{"formula": "GeSi5", "sg": "C2/m", "case": "uniaxially strained by -0.5% along [001]", "xc": "PET-OMAD-S (machine-learned potential)", "volume [Å³ per atom]": 20.4}
{"formula": "Os (osmium)", "sg": "P6_3/mmc", "case": "uniaxially strained by +2% along [11-20]", "xc": "PET-OMat-S (machine-learned potential)", "volume [Å³ per atom]": 14.5, "observed": "unstrained Os (P63/mmc): volume 13.98 Å³/atom (diffraction)"}
{"formula": "GeSn", "sg": "Imm2", "case": "-1% (010) biaxial strain", "xc": "PET-OMAD-S (machine-learned potential)", "volume [Å³ per atom]": 28.2}
{"formula": "CoNi4Si10", "sg": "Immm", "case": "-1% (010) biaxial strain", "xc": "PBEsol", "volume [Å³ per atom]": 12.8}